At the MACE-MPA-0 (machine-learned potential) level, In4N3P (space group I-42m) shows an atomic volume of 18 Å³/atom.

At the SCAN+rVV10 level, Ti6PtPd (space group Pm-3) shows an atomic volume of 16 Å³/atom.

According to optB88-vdW, Cu5Si (space group P-62m) has an atomic volume of 12 Å³/atom.

According to B3LYP, CdHgZn2Te4 (space group Cm) has an atomic volume of 34 Å³/atom.

At the r2SCAN level, half-Heusler IrTiAs (-0.5% equibiaxial strain in (001)) shows an atomic volume of 17 Å³/atom.

According to PBEsol, Cr3Si-type RhNb3 (+1.5% equibiaxial strain in (001)) has an atomic volume of 17 Å³/atom. When unstrained RhNb3 (Pm-3n) is measured, the volume is 16.73 Å³/atom (diffraction).

At the PET-MAD-S 1.6 (machine-learned potential) level, MoNaLiSe4 (space group I-4) shows an atomic volume of 32 Å³/atom.

According to r2SCAN, Ni2PdSn (space group P4/mmm) has an atomic volume of 14 Å³/atom.